Calculated properties

formula, space group, method, V/N [Å^3/atom], experiment
NaNbO2F2, No. 14, DFT-r2SCAN, 13.2, -
Rb2NaTlF6, No. 225, DFT-r2SCAN, 17.0, -
MgMnCl6, No. 5, r2SCAN+U+rVV10, 23.0, -
LaYSi, No. 139, DFT-r2SCAN, 28.3, -
Sc4RhCu2In, No. 166, DFT-r2SCAN, 18.3, -
VCrIrPt, No. 47, DFT-r2SCAN, 13.9, -
AmP, Fm-3m, DFT-r2SCAN, 24.1, volume 23.29 Å³/atom (diffraction)
AgMn2Te4, No. 227, r2SCAN+rVV10, 27.3, -
YRhCuSi2, No. 119, DFT-r2SCAN, 16.0, -
NbVRhPt, No. 47, DFT-r2SCAN, 14.9, -
Na2Ga2O2SeS, No. 6, DFT-r2SCAN, 19.1, -
HgZnGeS4, No. 82, DFT-r2SCAN, 22.5, -
NaTl2CuTe2, Ibam, r2SCAN+rVV10, 28.7, -
LaAlGe, No. 194, DFT-r2SCAN, 23.7, LaAlGe (I41md): volume 23.23 Å³/atom (diffraction)
Ba2Ca2Mg3, No. 65, DFT-r2SCAN, 39.5, -
Pd2AgGa8, No. 12, DFT-r2SCAN, 17.8, -
Sm2SeO6, No. 14, DFT-r2SCAN, 12.8, -
MgCuAl4, No. 63, DFT-r2SCAN, 16.7, -
La2MgIn8, No. 123, DFT-r2SCAN, 27.0, -
Y3UN4, No. 139, DFT-r2SCAN, 14.7, -
Ti3FeRh2Al3, No. 189, DFT-r2SCAN, 14.5, -
CsTmBeSe3, P21/m, r2SCAN+rVV10, 28.8, -
Na2NiCoF6, No. 14, r2SCAN+U, 11.5, -
Mn3Sb(PO4)4, No. 8, r2SCAN+U, 12.2, -